First-principles data

Crystal	Space group	Functional	Volume [Å3/atom]	expt.
rocksalt NbO	Fm-3m, #225	r2SCAN meta-GGA	11.3	NbO (Pm-3m): volume = 12.44 Å³/atom (diffraction)
Al2Se3	R-3m, #166	r2SCAN+D4	21.6	Al2Se3 (Cc): volume = 24.63 Å³/atom (diffraction)
Ho2Rh3Ga5	Ibam, #72	r2SCAN meta-GGA	17.4	-
Mn2Os(CN)6	P-31m, #162	r2SCAN meta-GGA	14.2	-
Ga3Ru(NO2)4(NO3)16	C2, #5	r2SCAN+rVV10	12.1	-
Sr5Sn3	I4/mcm, #140	r2SCAN meta-GGA	38.1	volume = 36.60 Å³/atom (diffraction)
BaMg2	P6_3/mmc, #194	r2SCAN meta-GGA	34.0	volume = 34.04 Å³/atom (293 K, diffraction)
CdZn4Te4Se	Imm2	HSE06 hybrid DFT	29.0	-
Pd4CuIn	C2/m, #12	r2SCAN meta-GGA	15.2	-
Sr2GeS4	P2_1/m, #11	r2SCAN meta-GGA	25.4	-
Ti2In2N	R-3m, #166	DFT (PBEsol)	16.1	-
Mg7PdMo16O32	I-42m	r2SCAN+U	12.2	-